Simulation summary

GGA-PBEsol gives Fr₃Cs₃H₂F₄ in C2/m (remark: without LO-TO splitting) a highest-frequency Γ mode without LO–TO splitting of 672 cm⁻¹. MACE-MPA-0 (machine-learned potential) gives W4VN5 in P-6m2 (remark: without LO-TO splitting) a highest-frequency Γ mode without LO–TO splitting of 570 cm⁻¹. N12 predicts that CsAgO2 in Pmmm (remark: without LO-TO splitting) has a highest-frequency Γ mode without LO–TO splitting of 533 cm⁻¹. PET-OMat-S (machine-learned potential) predicts that Ir₂Cu₂Rh in C2/m (remark: without LO-TO splitting) has a highest-frequency Γ mode without LO–TO splitting of 249 cm⁻¹. r²SCAN gives PbGe₃Si in Imm2 (-3% uniaxial strain along [010]) (remark: without LO-TO splitting) a highest-frequency Γ mode without LO–TO splitting of 420 cm⁻¹. r²SCAN predicts that ScIn₃AlN₅ in R3m (+3% uniaxial strain along [1-100]) (remark: without LO-TO splitting) has a highest-frequency Γ mode without LO–TO splitting of 740 cm⁻¹. GGA-PBEsol predicts that ZnSeF in C2 (+0.8% biaxial strain in the (001) plane) (remark: without LO-TO splitting) has a highest-frequency Γ mode without LO–TO splitting of 494 cm⁻¹. GGA-PBEsol predicts that Sc₆NiRu₂Ir₃ in C2/m (+3% uniaxial strain along [010], other dimensions held) (remark: without LO-TO splitting) has a highest-frequency Γ mode without LO–TO splitting of 277 cm⁻¹. GGA-PBEsol gives molybdenum monocarbide in Cmcm (at 4 GPa) (remark: without LO-TO splitting) a highest-frequency Γ mode without LO–TO splitting of 572 cm⁻¹. r²SCAN gives MgTiIrIn in F-43m (remark: without LO-TO splitting) a highest-frequency Γ mode without LO–TO splitting of 312 cm⁻¹. HSE gives Nb₂Mn₃Si in R3̄m (remark: doubtful: the cells may be in different spin or electronic states, so their differences needn't come from the stated change; without LO-TO splitting) a highest-frequency Γ mode without LO–TO splitting of 453 cm⁻¹. r²SCAN predicts that SrLa₂Te₂F₄ in I4/mmm (remark: without LO-TO splitting) has a highest-frequency Γ mode without LO–TO splitting of 359 cm⁻¹. PET-OMat-S+D3(BJ) (machine-learned potential) predicts that Sb2O3 in P21/c (-3.6% biaxial strain in the (010) plane, other dimensions held) (remark: without LO-TO splitting) has a highest-frequency Γ mode without LO–TO splitting of 610 cm⁻¹. Experiment gives unstrained Sb2O3 (Pccn) a highest zone-centre phonon of 683.3 cm⁻¹ (powder, Raman). r²SCAN gives CuHf₂As₃ in P4̄m2 (remark: without LO-TO splitting) a highest-frequency Γ mode without LO–TO splitting of 218 cm⁻¹. r²SCAN predicts that D019 MoCo₃ (remark: without LO-TO splitting) has a highest-frequency Γ mode without LO–TO splitting of 294 cm⁻¹. HSE predicts that InGa₄P₂As₃ in R3m (+1.2% biaxial strain in the (0001) plane) (remark: without LO-TO splitting) has a highest-frequency Γ mode without LO–TO splitting of 374 cm⁻¹. r²SCAN predicts that ordered In₀.₇₅Al₀.₂₅P in I4̄2m (-2.4% biaxial strain in the (100) plane) (remark: without LO-TO splitting) has a highest-frequency Γ mode without LO–TO splitting of 428 cm⁻¹. r²SCAN gives Sc₂InAlN₄ in P2/m (remark: without LO-TO splitting) a highest-frequency Γ mode without LO–TO splitting of 695 cm⁻¹. r²SCAN predicts that Hg₂Zn₃S₄Se in R3m (remark: without LO-TO splitting) has a highest-frequency Γ mode without LO–TO splitting of 333 cm⁻¹. rVV10 gives GeInSbSe in P3m1 (remark: without LO-TO splitting) a highest-frequency Γ mode without LO–TO splitting of 235 cm⁻¹. PET-OMAD-S (machine-learned potential) predicts that LaTaNbAu2 in I-4m2 (remark: without LO-TO splitting) has a highest-frequency Γ mode without LO–TO splitting of 183 cm⁻¹. BEEF-vdW gives Zr3Te5Se in R3 (remark: without LO-TO splitting) a highest-frequency Γ mode without LO–TO splitting of 213 cm⁻¹. r²SCAN predicts that Zr₆RuIn₂ in P6̄2m (remark: without LO-TO splitting) has a highest-frequency Γ mode without LO–TO splitting of 200 cm⁻¹. PET-OMAD-S (machine-learned potential) gives lead sulphide in P2₁/m (at 3 GPa) (remark: without LO-TO splitting) a highest-frequency Γ mode without LO–TO splitting of 252 cm⁻¹. When PbS (Fm-3m) at ambient pressure is measured, the highest zone-centre phonon is 65 cm⁻¹ (at 300 K). r²SCAN gives SnSi₂ in C2/m (remark: without LO-TO splitting) a highest-frequency Γ mode without LO–TO splitting of 496 cm⁻¹. r²SCAN gives ordered Mg₀.₈₇₅Hg₀.₁₂₅O in Pmmm (remark: without LO-TO splitting) a highest-frequency Γ mode without LO–TO splitting of 639 cm⁻¹. GGA-PBEsol gives SrNi in P6₃/mmc (on the lattice of BaNi) (remark: doubtful; without LO-TO splitting) a highest-frequency Γ mode without LO–TO splitting of 269 cm⁻¹. HSE predicts that silver(I) phosphate in P3̄m1 (+1% uniaxial strain along [11-20]) (remark: without LO-TO splitting) has a highest-frequency Γ mode without LO–TO splitting of 1027 cm⁻¹. r²SCAN+D3(BJ) gives Ti₃S₂Se₄ in P3m1 (on the lattice of Zr3S2Se4) (remark: without LO-TO splitting) a highest-frequency Γ mode without LO–TO splitting of 303 cm⁻¹. HISS gives ordered BeTe₀.₇₅Se₀.₂₅ in Amm2 (remark: without LO-TO splitting) a highest-frequency Γ mode without LO–TO splitting of 543 cm⁻¹. HSE06+D3 predicts that 1T-platinum(IV) sulfide in P3̄m1 (remark: without LO-TO splitting) has a highest-frequency Γ mode without LO–TO splitting of 352 cm⁻¹. Experimentally, PtS2 (P-3m1) has a highest zone-centre phonon of 343 cm⁻¹ (film, Raman). r²SCAN gives TiTaMnNi in F4̄3m (+1% biaxial strain in the (001) plane) (remark: without LO-TO splitting) a highest-frequency Γ mode without LO–TO splitting of 267 cm⁻¹.